{"formula": "gadolinium copper oxide", "sg": "I4/mmm, tetragonal", "xc": "DFT-r2SCAN", "magnetization M [μB per atom]": 2.01}
{"formula": "AlGaS2Se", "sg": "Cmc2_1, orthorhombic", "case": "+1.6% biaxial strain in the (010) plane, other dimensions held", "xc": "GLLB-SC", "hole effective mass (harmonic mean over directions) [m_0]": 1.035}
{"formula": "ordered In0.25Al0.75P0.5Sb0.25As0.25", "sg": "Cm, monoclinic", "xc": "DFT-HSE06", "theoretical smallest direct gap [eV]": 1.612, "hole effective mass (harmonic mean over directions) [m_0]": 0.253}
{"formula": "Ir2Rh3Pt2", "sg": "C2/m", "xc": "PET-OMat-S (machine-learned potential)", "V/N [A^3/atom]": 14.6}
{"formula": "carbon dioxide", "sg": "P4_2/mnm, tetragonal", "xc": "r2SCAN+D3(BJ)", "remark": "doubtful: two programs disagree under rVV10", "V/N [A^3/atom]": 14.0, "measured": "CO2 (Pa-3): volume 14.82 Å³/atom (150 K, diffraction)"}
{"formula": "Pb2ZrO4", "sg": "I4/mmm", "xc": "DSH", "theoretical bandgap energy [eV]": 3.11}
{"formula": "Nd2ScNO3", "sg": "I4mm, tetragonal", "xc": "PBEsol+U+SOC", "theoretical bandgap energy [eV]": 1.31}
{"formula": "Mg2Cd4Se4TeS", "sg": "Cm, monoclinic", "xc": "DFT-PBEsol", "V/N [A^3/atom]": 27.9}